DFT results

MS2 predicts that the (10-10) face of w-BN (d_slab = 11.0 Å) (remark: doubtful: it includes the strain energy of another functional's geometry) has a surface formation energy of 2.24 J m-2. rev-vdW-DF2 predicts that a P dopant on a Se site (site 5 of 8) in ordered Hf0.25Zr0.25Ti0.5Se2 [P3m1] (12.5% P substitution) has an electronic density of states near the Fermi level (within about 0.4 eV) of 0.336 states/eV per atom. HSE06@PBE predicts that the (001) face of ordered Ge0.25Si0.75O2 [Immm] (d_slab = 9.2 Å) has a computed smallest direct gap of 4.033 eV. HSE06@PBE predicts that ordered ZnS0.5Se0.5 [R3m] has a computed widest DOS gap near the Fermi level EF of 2.347 eV and a computed highest occupied to lowest unoccupied eigenvalue gap of 2.347 eV. GGA-PBE predicts that a Ga dopant on an Al site (next to 6 Al and 6 Ta) in Al1 C2 Hf1 Ta2 [P-6m2] (site fraction 1/6) has an electronic density of states near the Fermi level (within about 0.4 eV) of 0.355 states/eV per atom. GGA-PBEsol gives a Cd dopant on an In site in ordered Al0.75In0.25N [P-43m] (site fraction 1/4) a net spin magnetization integrated over the cell of 1 Bohr magnetons and a maximum atom-resolved spin moment of 0.121 Bohr magnetons. r²SCAN gives La2CeIr9 [R3m] a formation energy per atom of -0.62 eV atom⁻¹. GGA-PBE gives alumotantite (AlTaO4) a volume of 10.2 Å^3/atom. Experimentally, AlTaO4 (Pbcn) has a volume of 10.06 Å³/atom (diffraction).